crystal, symmetry, case, functional, remark, result, experiment
tetragonal Ni2LaP2, "I4/mmm, No. 139", "+2% (001) biaxial strain, out-of-plane dimension fixed", DFT (r2SCAN), -, theoretical band gap 0.00 eV, "unstrained Ni2LaP2 (I4/mmm): band gap = 0 eV (a metal, no gap)"
W4AuSnC2, P-6m2, -, rVV10, -, theoretical band gap 0.00 eV, -
monoclinic As4Se3Te3, "Cm, No. 8", -, PBEsol+D3(BJ), doubtful: the gap is so narrow that the bands may be inverted, electron effective mass 0.12 electron masses, -
monoclinic Zn4MgSe4Te, "Cm, No. 8", -, DFT-PBEsol, -, formation energy -0.71 eV per atom, -
hexagonal tungsten carbide, -, uniaxially strained by +2.4% along [0001], DFT (r2SCAN), -, "density of states within about 0.2 eV of the Fermi level 0.117 states/eV per atom; energy relative to the unstrained cell 16.72 meV/atom; uniaxial stress, positive in tension 21.08 GPa", -
tetragonal Cs2SeCl4Br2, "I4/mmm, No. 139", (001) in-plane biaxial strain of +3%, DSH, -, theoretical smallest direct gap 4.267 eV, -
stibnite antimony trisulfide, -, (001) in-plane biaxial strain of +3%, HSE06+D3(BJ), -, theoretical band gap 1.69 eV, unstrained Sb2S3 (Pnma): band gap = 1.62 eV
Y6NiPdAg4, C2/m, -, LDA (VWN), -, density of states within about 0.4 eV of the Fermi level 0.745 states/eV per atom, -
tetragonal ZnCaCN, "P4/nmm, No. 129", -, hybrid DFT (HSE06), doubtful: it includes the strain energy of another functional's geometry, formation energy -0.12 eV per atom, -
tetragonal Ag2MgSiS4, "P-42m, No. 111", -, PET-OMAD-S (machine-learned potential), -, formation energy -0.64 eV per atom, -
hexagonal Cu2Ti, "P6/mmm, No. 191", -, rMS-RPBEl, -, volume 13.1 Å³ per atom, -
orthorhombic AlTiSi, "Cmcm, No. 63", -, HSE12, -, theoretical band gap 0.00 eV, -
trigonal Ca2SrSe3, "P-3m1, No. 164", -, DFT-PBEsol, -, hole mass (harmonic mean over directions) 0.382 m_e; shear modulus (Hill average) 32.36 GPa; Young's modulus (Hill average) 79.72 GPa; elastic constant C11 89.79 GPa; elastic constant C12 25.59 GPa, -
hexagonal ScY2Si6, "P6/mmm, No. 191", -, DFT-PBEsol, -, formation energy -0.55 eV per atom, -
cubic CoMoNbTi, "F-43m, No. 216", -, SevenNet-l3i5 (machine-learned potential), without LO-TO splitting, highest zone-center phonon 205 cm⁻¹, -
tetragonal MgRb2H4, "I4/mmm, No. 139", -, DD-RSH-CAM, -, theoretical smallest direct gap 6.060 eV, -